Calculated properties

compound	space group	method	remark	highest optical phonon frequency at Γ [cm^-1]	measured
CaTaNbO6	P-31c	DFT-r2SCAN	has imaginary modes; without LO-TO splitting	750	-
Cu2MgMn3O8	P4332	PBEsol+U	without LO-TO splitting	634	-
CoGeO3	C2/c	r2SCAN+U	without LO-TO splitting	818	-
Sr2Mg2P3	C2/m	DFT-r2SCAN	without LO-TO splitting	397	-
SrAuF6	P-1	DFT-r2SCAN	without LO-TO splitting	580	-
Ni(SO4)2	C2/m	r2SCAN+U+rVV10	without LO-TO splitting	1263	-
SrCO3	P21/m	DFT-r2SCAN	without LO-TO splitting	1470	SrCO3 (Pnma): highest zone-centre phonon = 1546 cm⁻¹ (298 K, Raman spectroscopy)
BaPr2NiO5	Immm	r2SCAN+U	without LO-TO splitting	678	-